{"formula": "hexagonal Ga₃Lu₅", "sg": "P6₃/mcm, No. 193", "case": "no spin", "xc": "r2SCAN", "volume [Å³ per atom]": 24.3}
{"formula": "orthorhombic InB₃O₆", "sg": "Ibam, No. 72", "xc": "r2SCAN", "volume [Å³ per atom]": 9.2}
{"formula": "tetragonal Al₅Ni₂Ta", "sg": "I4/mmm, No. 139", "xc": "r2SCAN", "volume [Å³ per atom]": 13.7}
{"formula": "tetragonal Ag₄Cu₅", "sg": "I4/mmm, No. 139", "xc": "r2SCAN", "volume [Å³ per atom]": 14.1}
{"formula": "BaCdO2", "sg": "P3121", "xc": "r2SCAN", "volume [Å³ per atom]": 19.6, "measured": "BaCdO2 (Pnma): volume = 16.86 Å³/atom (diffraction)"}
{"formula": "monoclinic VPa₂S₆", "sg": "P2₁/c, No. 14", "xc": "r²SCAN+rVV10", "volume [Å³ per atom]": 20.1}
{"formula": "orthorhombic ZrGe₂", "sg": "Cmcm, No. 63", "xc": "r2SCAN", "volume [Å³ per atom]": 18.3, "measured": "volume = 17.78 Å³/atom (diffraction)"}
{"formula": "tetragonal Rh₂YSi₂", "sg": "I4/mmm, No. 139", "xc": "r2SCAN", "volume [Å³ per atom]": 16.2}